Computed values

Task: estimate the rVV10 result for monoclinic Mo4Se2TeS5 in Cm, no. 8.
Answer: volume 20.9 Å3/atom

Task: estimate the G0W0+BSE result for tetragonal K2NaGeOF5 in I4mm, no. 107 ((110) in-plane biaxial strain of +0.75%).
Answer: Eb^exc of the direct-exciton ground state 1.882 eV, E_opt (first bright exciton) 5.374 eV and RI at 589 nm (incl. excitons) 1.476

Q: What does MACE-MPA-0 (machine-learned potential) give for BaAs in P63/mmc?
A: The bulk elastic modulus is 41 GPa.

Q: What does optPBE-vdW give for monoclinic AgSe2O5 in C2/c, no. 15 ((001) in-plane biaxial strain of -1.5%)?
A: The volume is 15.8 Å3/atom.

Task: estimate the PBEsol+D3(BJ) result for tetragonal RbMgAgTe2 in I-4m2, no. 119.
Answer: volume 29.0 Å3/atom

Q: What does r²SCAN+D3(BJ)-ATM give for monoclinic Hf4Pd3Au in Pm, no. 6?
A: The formation energy from the elements is -0.62 eV per atom.

Task: estimate the DFT (PBEsol) result for tetragonal Ta4Ru5 in I4/mmm, no. 139.
Answer: density of states within about 0.2 eV of the Fermi energy 0.783 states/eV per atom

Task: estimate the r2SCAN meta-GGA result for AlGa3Te6 in R-3.
Answer: formation energy from the elements -0.21 eV per atom

Q: What does r2SCAN meta-GGA give for cubic Ni3AgIn4 in Im-3m, no. 229?
A: The volume is 16.3 Å3/atom.

Task: estimate the optB86b-vdW result for orthorhombic CaLaY2Te4 in Cmmm, no. 65 (remark: doubtful: it includes the strain energy of another functional's geometry).
Answer: E − E(P2/m ordering) 17.74 meV per atom

Task: estimate the DFT (PBEsol) result for orthorhombic RuCrSb2 in Pmc2_1, no. 26 (uudd state).
Answer: density of states within about 0.4 eV of the Fermi energy 0.717 states/eV per atom and max. atomic spin moment ms 2.572 μ_B

Task: estimate the PET-OMAD-S+D3(BJ) (machine-learned potential) result for tetragonal tantalum phosphide (TaP) in I4_1md, no. 109 ([001] axis strained uniaxially by -2%).
Answer: E(ε) − E(0) 4.078 meV per atom and σ_uniaxial (tensile > 0) -4.408 GPa

Task: estimate the PET-OMat-S (machine-learned potential) result for trigonal VSnPt2S8 in P3m1, no. 156 (remark: doubtful: it includes the strain energy of another functional's geometry).
Answer: formation energy from the elements -0.44 eV per atom

Task: estimate the MACE-MPA-0 (machine-learned potential) result for orthorhombic HfPt6Ag in Amm2, no. 38.
Answer: GH 72.98 GPa, aggregate Young's modulus Y (VRH) 195.3 GPa, frequency of the highest optical mode at Γ in the computed cell 175.1 1/cm, E − E(P4/mmm ordering) 0.879 meV per atom, VRH Poisson's ratio 0.338 and polycrystalline longitudinal elastic wave velocity vl 4.006 km s⁻¹

Task: estimate the r2SCAN meta-GGA result for Ge8Bi2AsP3 in Pm (on the lattice of Sn8Bi2AsP3).
Answer: average distance from each atom to its closest neighbor 2.512 Å and Ge-site bond distance averaged over the first neighbor shell 2.906 Å

Q: What does GW (G₀W₀@HSE06) give for tetragonal Na2ZnF4 in I4/mmm, no. 139?
A: The calculated band gap is 8.66 eV.

Q: What does r2SCAN meta-GGA give for orthorhombic Li2BeSiTe4 in Fmm2, no. 42?
A: The E − E(I-4 ordering) is 52.08 meV per atom.

Q: What does BEEF-vdW give for tetragonal HfTi4MoSi4 in P4/m, no. 83?
A: The density of states within about 0.2 eV of the Fermi energy is 0.483 states/eV per atom.

Q: What does rVV10 give for tetragonal MnFe2PdCo2 in P4mm, no. 99?
A: The density of states within about 0.2 eV of the Fermi energy is 0.652 states/eV per atom, the spin polarisation of the electronic states near the Fermi level is -40.86 %, the max. atomic spin moment ms is 3.466 μ_B, the MCA energy (positive for easy-axis anisotropy) is 0.048 meV per atom, the K_MCA (> 0 for an easy axis) is 0.608 MJ/m³ and the element-resolved orbital moment for the most magnetic element is 0.021 μ_B.

Task: estimate the HSE06 hybrid DFT result for tetragonal BaNiSn3 in I4mm, no. 107.
Answer: density of states within about 0.2 eV of the Fermi energy 0.294 states/eV per atom

Task: estimate the MACE-MPA-0 (machine-learned potential) result for β-SbO2 in C2/c.
Answer: volume 13.8 Å3/atom
In the lab, it shows a volume of 12.66 Å³/atom (diffraction).

Task: estimate the r2SCAN meta-GGA result for tetragonal CaPbSn2O6 in P4/mmm, no. 123.
Answer: formation energy from the elements -1.97 eV per atom

Q: What does DFT-LDA give for fluorite-type tin dioxide?
A: The formation energy from the elements is -1.79 eV per atom.
Experiment gives SnO2 (P42/mnm) a formation enthalpy of -577.6 kJ/mol, or -1.995 eV/atom (298 K).

Q: What does DFT (PBEsol) give for hexagonal Hf6CrSn2 in P-62m, no. 189 ((10-10) in-plane biaxial strain of +3.6%)?
A: The calculated band gap is 0.00 eV.